Simulation summary

We ran MS1 on orthorhombic Ca$_2$HfOS$_3$ (Immm, No. 71) and found that its hole mass (harmonic mean over directions) is 0.591 m_e.
When zinc-blende SiGe (F-43m) (+0.75% uniaxial strain along [110]) is calculated with HSE06, the volume is 21.5 Å³/atom.
When MgCdZn2TeSe3 (Cm) is calculated with PET-OMAD-S (machine-learned potential), the transverse speed of sound in a polycrystal is 1.955 km/s and the elastic Debye temperature is 220.1 K.
We ran PBEsol on orthorhombic NaCuSe (Cmcm, No. 63) (under 8 GPa) and found that its mean electronic relative permittivity is 8.363 and its long-wavelength refractive index (mean over directions) is 2.892.
When trigonal Pb$_4$SiGe$_3$ (P3m1, No. 156) is calculated with r²SCAN, the lowest optical phonon at the zone centre (negative if imaginary) is 24.82 cm⁻¹.
When monoclinic PbCdSn$_2$Se$_4$ (C2/m, No. 12) is calculated with r²SCAN, the hole mass (harmonic mean over directions) is 0.185 m_e.
We ran PBEsol on rhombohedral HfNb$_2$MoO$_6$ (R3, No. 146) (fixed HfV$_2$MoO$_6$ cell) (remark: doubtful: the cells may be in different spin or electronic states, so their differences needn't come from the stated change) and found that its density of states within about 0.2 eV of the Fermi level is 0.652 states/eV per atom.
When orthorhombic Zn$_3$CdS$_4$ (Amm2, No. 38) is calculated with GLLB-SC, the calculated smallest direct gap is 3.198 eV. As measured, Cd0.25Zn0.75S (alloy, P63mc) has a band gap of 3.2 eV (film, optical absorption).
We ran PET-MAD-S 1.6 (machine-learned potential) on rhombohedral Zn$_5$S$_4$Te (R3m, No. 160) and found that its shear modulus (Hill average) is 31.82 GPa, its Young's modulus (Hill average) is 82.49 GPa, its elastic constant C11 is 111.7 GPa, its elastic constant C12 is 49.72 GPa, its elastic constant C13 is 38.55 GPa and its elastic constant C33 is 130.8 GPa.
We ran HSE06 on orthorhombic In$_3$GaNAs$_3$ (Amm2, No. 38) and found that its volume is 23.6 Å³/atom.
We ran PET-OMat-S (machine-learned potential) on hexagonal Li$_2$Sr$_2$PAs (P-6m2, No. 187) and found that its elastic constant C44 is 34.78 GPa, its Poisson's ratio (Hill average) is 0.178, its longitudinal speed of sound in a polycrystal is 4.944 km/s, its transverse speed of sound in a polycrystal is 3.095 km/s and its elastic Debye temperature is 356.1 K.
We ran GFN1-xTB (tight binding) on trigonal InGa$_4$AlAs$_6$ (P3m1, No. 156) and found that its volume is 23.8 Å³/atom.
When orthorhombic Al$_3$P$_2$Sb (Imm2, No. 44) is calculated with DD-r2SCANH, the calculated smallest direct gap is 1.442 eV.
When Ni$_2$SiO$_4$ spinel ((110) biaxial strain, ε = +0.8%) is calculated with HSE06, the density is 5.290 g/cm³, the mean distance to the nearest neighbour is 1.775 Å, the shortest distance from Si to its first shell of neighbours is 1.658 Å, the longest distance from Si to its first shell of neighbours is 1.659 Å and the strain normal to the (110) plane is -0.637 %. In experiments on unstrained Ni2SiO4 (spinel, Fd-3m), the density is 5.35 g/cm³ (298 K, X-ray).
When tetragonal InAl$_4$P$_3$As$_2$ (I-4m2, No. 119) is calculated with HSE06, the calculated smallest direct gap is 1.896 eV.
We ran LDA on tetragonal SrAl$_2$S$_4$ (I422, No. 97) ((110) biaxial strain, ε = +0.8%) and found that its energy relative to the unstrained cell is 0.847 meV/atom and its mean in-plane stress, positive in tension is 0.829 GPa.